{"compound": "scandium sulfide (ScS₂)", "space_group": "C2/m, no. 12", "method": "HSE06", "cell volume per atom [Å³ per atom]": 20}
{"compound": "LaSeI", "space_group": "Pnma, no. 62", "method": "MVS", "computed Eg [eV]": 3.5}
{"compound": "silver indium telluride (AgInTe₂)", "space_group": "I4̄2d, no. 122", "system": "P = 4 GPa", "method": "HSE06", "length of lattice vector a [angstrom]": 6.351, "c [angstrom]": 12.50, "ρ_calc [g/cm3]": 6.297, "mean nearest-neighbour (NN) spacing [angstrom]": 2.728, "shortest center-to-vertex distance in the Ag coordination polyhedron [angstrom]": 2.720, "longest center-to-vertex distance in the Ag coordination polyhedron [angstrom]": 2.720, "experiment": "AgInTe2 (chalcopyrite, I-42d) at ambient pressure: a = 6.42, c = 12.59 Å (298 K), density = 6.12 g/cm³ (X-ray)"}
{"compound": "Np2Pt2Sn", "space_group": "P4/mbm", "method": "LDA (VWN)", "electronic density of states near the Fermi level (within about 0.2 eV) [states/eV per atom]": 3.441, "spin polarisation near the Fermi level [%]": 81.18, "maximum atom-resolved spin moment [μB]": 3.312}
{"compound": "TiSn2Se6", "system": "sheet, +4% biaxial strain in its plane", "method": "BLYP", "ionisation energy [eV]": 5.8}
{"compound": "GaB4NP4", "space_group": "R3m", "method": "AM05", "computed Eg [eV]": 0.0}
{"compound": "NdCuIn₃ intermetallic", "space_group": "I4mm, no. 107", "method": "PBEsol+SOC", "electronic density of states near the Fermi level (within about 0.2 eV) [states/eV per atom]": 1.292, "maximum atom-resolved spin moment [μB]": 3.142, "maximum on-site orbital magnetic moment (absolute value) [μB]": 2.368}
{"compound": "Sc₅Ir₄Pd intermetallic", "space_group": "P4/mmm, no. 123", "method": "r²SCAN", "ρ_calc [g/cm3]": 10.78, "mean nearest-neighbour (NN) spacing [angstrom]": 2.784, "length of lattice vector a [angstrom]": 3.174, "c [angstrom]": 16.82, "mean bond length between the Ir site and its 8 nearest neighbours [angstrom]": 2.786}
{"compound": "Mg₄S₂SeTe", "space_group": "P3m1, no. 156", "system": "biaxially strained by +1% in the (0001) plane", "method": "PBEsol", "min. optical phonon freq. at Γ (imag. as negative) [cm⁻¹]": 36.19, "direction-averaged optical dielectric constant": 4.779, "static refractive index n(0) averaged over directions": 2.186}
{"compound": "MoV3O8", "space_group": "P2/m", "method": "HSE03", "computed Eg [eV]": 0.0}
{"compound": "GaSCl", "space_group": "R3m, no. 160", "method": "r²SCAN", "computed Eg [eV]": 3.1}
{"compound": "MnAl₃ intermetallic", "space_group": "P4₂/mnm, no. 136", "system": "+1.6% biaxial strain in (001), no Poisson relaxation", "method": "r²SCAN", "net magnetic moment μ [μ_B/atom]": 0.2}
{"compound": "TaNbMo2", "space_group": "Pmmm", "system": "-2% biaxial strain in the (010) plane", "method": "MACE-MPA-0 (machine-learned potential)", "cell volume per atom [Å³ per atom]": 16}
{"compound": "barium palladium chloride (BaPdCl₆)", "space_group": "R3̄m, no. 166", "method": "TPSS", "computed Eg [eV]": 0.8}
{"compound": "manganese rhodium cobalt germanide (MnRhCoGe)", "space_group": "F4̄3m, no. 216", "system": "uniaxial strain ∥ [111]: -1%", "method": "HSE06", "net magnetic moment μ [μ_B/atom]": 1.3, "experiment": "MnRhCoGe (LiMgPdSn-type (Y-type) cubic Heusler, F-43m): saturation moment per atom = 1.225 μB (5 K, vibrating sample magnetometry up to 50 kOe)"}
{"compound": "potassium lead bromide (K₂PbBr₆)", "space_group": "I4/m, no. 87", "method": "PBEsol", "remark": "doubtful", "static dielectric constant": 11}
{"compound": "rubidium potassium gold arsenide (RbK₄AuAs₂)", "space_group": "R3̄m, no. 166", "method": "HSE06", "CBM effective mass [mₑ]": 0.22}
{"compound": "Cd₃Zn₂Te₄Se", "space_group": "Cm, no. 8", "system": "P = 3 GPa", "method": "HSE06", "length of lattice vector a [angstrom]": 14.44, "lattice parameter b [angstrom]": 4.357, "c [angstrom]": 10.77, "ρ_calc [g/cm3]": 5.951, "mean nearest-neighbour (NN) spacing [angstrom]": 2.617, "shortest center-to-vertex distance in the Zn coordination polyhedron [angstrom]": 2.444}
{"compound": "hafnium gallium carbide (Hf₂GaC)", "space_group": "R3m, no. 160", "system": "P = 4 GPa", "method": "HSE06", "computed Eg [eV]": 0.0}
{"compound": "NaSrHgBi intermetallic", "space_group": "F4̄3m, no. 216", "system": "biaxially strained by -1.5% in the (001) plane", "method": "mTASK", "hole effective mass (harmonic mean over directions) [mₑ]": 0.250}
{"compound": "Na₂TeO₄", "space_group": "Cmcm, no. 63", "method": "HSE06@PBE", "computed Eg [eV]": 4.0}
{"compound": "Zr5SSe9", "space_group": "P3m1", "system": "-1% biaxial strain in the (0001) plane", "method": "HSEsol", "computed Eg^dir [eV]": 1.548}
{"compound": "lithium yttrium scandium sulfide (Li₂YScS₄)", "space_group": "P2/m, no. 10", "method": "SevenNet-0 (machine-learned potential)", "cell volume per atom [Å³ per atom]": 19}
{"compound": "rubidium zinc cobalt hydride (RbZnCoH₆)", "space_group": "P312, no. 149", "method": "r²SCAN", "elastic constant C13 [GPa]": 15.75, "elastic constant C33 [GPa]": 61.30, "elastic constant C44 [GPa]": 10.63, "ν_VRH": 0.294, "longitudinal acoustic velocity (polycrystalline average) [km/s]": 4.350, "shear sound speed (polycrystalline) [km/s]": 2.349}